First-principles data

With DFT-PBE, we obtain for LaSn2Pb in P4/mmm an atomic volume of 28.9 Å³/atom.

Calculations on a nanosheet of rhombohedral S₂W (2 layers) with PBE+D3(BJ) (remark: doubtful) yield a VBM depth below vacuum of 5.28 eV. Experiment gives S2W (R3m) an ionisation energy of 5.74 eV (film, 1 layer).

Calculations on Li5PCl2 in P2/m with DFT-HSE06 yield a calculated widest DOS gap near the Fermi level E_F of 2.471 eV and a calculated E_gap (HOMO-LUMO) of 2.471 eV.

Calculations on Co₂HfMoSi₂ in Pmn2₁ with DFT-PBE yield a formation energy of -0.69 eV/atom.